With optB88-vdW, we obtain for CsCl-type ScAl an energy of formation of -0.48 eV/atom. With HSEsol, we obtain for monoclinic HfB2O5 (P21/c) an energy of formation of -3.04 eV/atom. With vdW-DF-cx, we obtain for blue gold (AuIn2) an energy of formation of -0.21 eV/atom. When it is measured, the formation enthalpy is -18 kcal/mol (298.15 K). With DFT (r2SCAN), we obtain for monoclinic Rb4Ge(P2S6)2 (C2/c) an energy of formation of -0.81 eV/atom. Calculations on cubic YbB6 (ytterbium hexaboride) (Pm-3m) with PBE+D3 yield an energy of formation of -0.42 eV/atom. With DFT (PBE), we obtain for delta-titanium dihydride (Fm-3m) an energy of formation of -0.49 eV/atom. When it is measured, the formation enthalpy is -130.3 kJ/mol (reaction calorimetry with H2 gas at 323 K). With HSEsol, we obtain for monoclinic Na2CdGe2Se6 (Cc) an energy of formation of -0.69 eV/atom. With DFT (r2SCAN), we obtain for rhombohedral RbTi2(PO4)3 (R-3c) an energy of formation of -2.79 eV/atom. Calculations on CdSb (Pbca) with r2SCAN+rVV10, corrected for spin-orbit coupling yield an energy of formation of -0.08 eV/atom. When it is measured, the formation enthalpy is -15.1 kJ/mol, or -0.0781 eV/atom (298 K). Calculations on monoclinic K3Ta2AsS11 (Cc) with r2SCAN+D4 yield an energy of formation of -0.98 eV/atom. Calculations on C15 LuAl2 with r2SCAN+D3 yield an energy of formation of -0.55 eV/atom. With hybrid DFT (HSE06), we obtain for hexagonal Hg3AsS4Br (P63mc) an energy of formation of -0.29 eV/atom.